DFT results

## Zr$_{3}$TiS$_{8}$, neutral zirconium vacancy (V$_\text{Zr}$) in a sheet, 36 atoms per supercell
HSE06 hybrid DFT results
calculated largest eigenvalue gap in the neighborhood of the Fermi level: 1.858 eV
calculated energy gap between occupied and unoccupied states: 1.858 eV

## tetragonal chromium oxide trifluoride (space group P4$_{1}$, tetragonal), neutral oxygen vacancy (V$_\text{O}$), 40 atoms per supercell
DFT-LDA results
remark: doubtful
calculated largest eigenvalue gap in the neighborhood of the Fermi level: 0.266 eV

## strontium dithionate, chlorine replacing sulfur (Cl$_\text{S}$) in a sheet, Cl doping level: 7.14%
HSE06 hybrid DFT results
calculated largest eigenvalue gap in the neighborhood of the Fermi level: 2.637 eV
calculated energy gap between occupied and unoccupied states: 2.637 eV
total magnetic moment per cell: 1 μB
largest single-site spin moment (m$_{max}$): 0.139 μB

## rhombohedral RbYIn$_{2}$Cl$_{6}$ (space group R3, rhombohedral), neutral chlorine vacancy (V$_\text{Cl}$) (site 1 of 2), 30 atoms per supercell
HSE06 hybrid DFT results
calculated largest eigenvalue gap in the neighborhood of the Fermi level: 2.343 eV
calculated energy gap between occupied and unoccupied states: 0.996 eV
total magnetic moment per cell: 1 μB
largest single-site spin moment (m$_{max}$): 0.162 μB

## ilmenite-type calcium stannate, gadolinium replacing calcium (Gd$_\text{Ca}$), Gd doping level: 12.5%
r2SCAN0 results
calculated largest eigenvalue gap in the neighborhood of the Fermi level: 5.092 eV
calculated energy gap between occupied and unoccupied states: 0.000 eV
experimental value: undoped CaSnO3 (R-3): band gap = 4.4 eV (powder, optical absorption)

## anorpiment (arsenic trisulfide) (space group P$\bar{1}$, triclinic), silicon replacing arsenic (Si$_\text{As}$) (site 1 of 4), 1 out of 16
GW (G0W0@r2SCAN) results
calculated largest eigenvalue gap in the neighborhood of the Fermi level: 1.713 eV
calculated energy gap between occupied and unoccupied states: 1.713 eV
experimental value: undoped As2S3 (amorphous): optical gap = 2.32 eV (Tauc plot)

## orthorhombic La$_{2}$CN$_{3}$Cl (space group Cmmm, orthorhombic), tellurium replacing chlorine (Te$_\text{Cl}$), 1 out of 4
DD-r2SCANH results
remark: doubtful: the run may have ended in a false, metastable or unconverged electronic or spin state
calculated largest eigenvalue gap in the neighborhood of the Fermi level: 2.793 eV
calculated energy gap between occupied and unoccupied states: 0.000 eV
total magnetic moment per cell: 0.000 μB
largest single-site spin moment (m$_{max}$): 0.053 μB

## In3Ga5P7As (space group Pmm2), Pb substituting for Ga (site 4 of 5), 1 in 10
WC results
calculated largest eigenvalue gap in the neighborhood of the Fermi level: 0.339 eV
calculated energy gap between occupied and unoccupied states: 0.000 eV

## Ga3Al2P2As3 (space group Cm), Si substituting for P (site 1 of 2), 1 in 6
r2SCAN meta-GGA results
calculated largest eigenvalue gap in the neighborhood of the Fermi level: 1.612 eV
calculated energy gap between occupied and unoccupied states: 0.000 eV

## ZnTe (space group R-3m)
DD-r2SCANH results
calculated largest eigenvalue gap in the neighborhood of the Fermi level: 2.005 eV
calculated energy gap between occupied and unoccupied states: 2.005 eV
experimental value: ZnTe (F-43m): band gap = 2.26 eV

## hexagonal YGaO$_{3}$ (space group P6$_{3}$cm, hexagonal)
DSH results
calculated largest eigenvalue gap in the neighborhood of the Fermi level: 6.094 eV
calculated energy gap between occupied and unoccupied states: 6.094 eV

## post-perovskite magnesium metagermanate (space group Cmcm, orthorhombic), yttrium replacing magnesium (Y$_\text{Mg}$), 1 out of 6
r2SCAN meta-GGA results
calculated largest eigenvalue gap in the neighborhood of the Fermi level: 3.115 eV
calculated energy gap between occupied and unoccupied states: 0.000 eV
experimental value: undoped MgGeO3 (Pbca): optical gap = 5.68 eV (polycrystal, 295 K, diffuse reflectance)

## monoclinic Sc$_{3}$In$_{3}$Ga$_{2}$N$_{8}$ (space group Cm, monoclinic), neutral gallium-on-indium antisite defect (Ga$_\text{In}$) (site 3 of 3), 48 atoms per supercell
GW (G0W0@PBE) results
calculated largest eigenvalue gap in the neighborhood of the Fermi level: 1.857 eV
calculated energy gap between occupied and unoccupied states: 1.857 eV

## Ga2PbBr6 (space group R3), Ge substituting for Ga (site 1 of 2), 1 in 8
r2SCAN+D3(BJ) results
calculated largest eigenvalue gap in the neighborhood of the Fermi level: 1.522 eV
calculated energy gap between occupied and unoccupied states: 0.865 eV

## triclinic Ba$_{4}$PI$_{5}$ (space group P$\bar{1}$, triclinic)
HSE06 hybrid DFT results
calculated largest eigenvalue gap in the neighborhood of the Fermi level: 2.489 eV
calculated energy gap between occupied and unoccupied states: 2.489 eV

## thortveitite-type indium disilicate
vdW-DF2 results
calculated largest eigenvalue gap in the neighborhood of the Fermi level: 2.908 eV
calculated energy gap between occupied and unoccupied states: 2.908 eV

## cubic NaBaHgBi (space group F$\bar{4}$3m, cubic), neutral sodium-on-mercury antisite defect (Na$_\text{Hg}$), 32 atoms per supercell
HSE06 hybrid DFT results
remark: doubtful
calculated largest eigenvalue gap in the neighborhood of the Fermi level: 0.585 eV
total magnetic moment per cell: 1 μB
largest single-site spin moment (m$_{max}$): 0.016 μB

## orthorhombic CsCuS (space group Cmcm, orthorhombic), neutral copper vacancy (V$_\text{Cu}$), 36 atoms per supercell
r2SCAN+D4 results
calculated largest eigenvalue gap in the neighborhood of the Fermi level: 1.890 eV
calculated energy gap between occupied and unoccupied states: 0.000 eV

## rhombohedral Y$_{3}$AlO$_{6}$ (space group R$\bar{3}$, rhombohedral), neutral oxygen vacancy (V$_\text{O}$) (next to 1 Al), 40 atoms per supercell
HSE06 hybrid DFT results
calculated largest eigenvalue gap in the neighborhood of the Fermi level: 3.428 eV
calculated energy gap between occupied and unoccupied states: 2.434 eV

## CaPS$_{3}$, ultrathin sheet
HSE06 hybrid DFT results
calculated largest eigenvalue gap in the neighborhood of the Fermi level: 3.981 eV
calculated energy gap between occupied and unoccupied states: 3.981 eV

## NiAs-type magnesium telluride
r2SCAN meta-GGA results
calculated largest eigenvalue gap in the neighborhood of the Fermi level: 1.399 eV
calculated energy gap between occupied and unoccupied states: 1.399 eV
experimental value: MgTe (F-43m): band gap = 3.6 eV

## orthorhombic BaSn$_{2}$F$_{5}$I (space group Pmma, orthorhombic), chlorine replacing fluorine (Cl$_\text{F}$) (site 3 of 3), 1 out of 20
GAM results
calculated largest eigenvalue gap in the neighborhood of the Fermi level: 2.555 eV
calculated energy gap between occupied and unoccupied states: 2.555 eV

## triclinic RbCN$_{5}$O$_{2}$ (space group P1, triclinic)
HSE06 hybrid DFT results
calculated largest eigenvalue gap in the neighborhood of the Fermi level: 4.495 eV
calculated energy gap between occupied and unoccupied states: 4.495 eV

## polar orthorhombic zirconia, antimony replacing zirconium (Sb$_\text{Zr}$), 1 out of 16
DFT (PBEsol) results
calculated largest eigenvalue gap in the neighborhood of the Fermi level: 1.798 eV
calculated energy gap between occupied and unoccupied states: 0.190 eV
experimental value: undoped ZrO2 (phase not stated): band gap = 5.7 eV (approximate)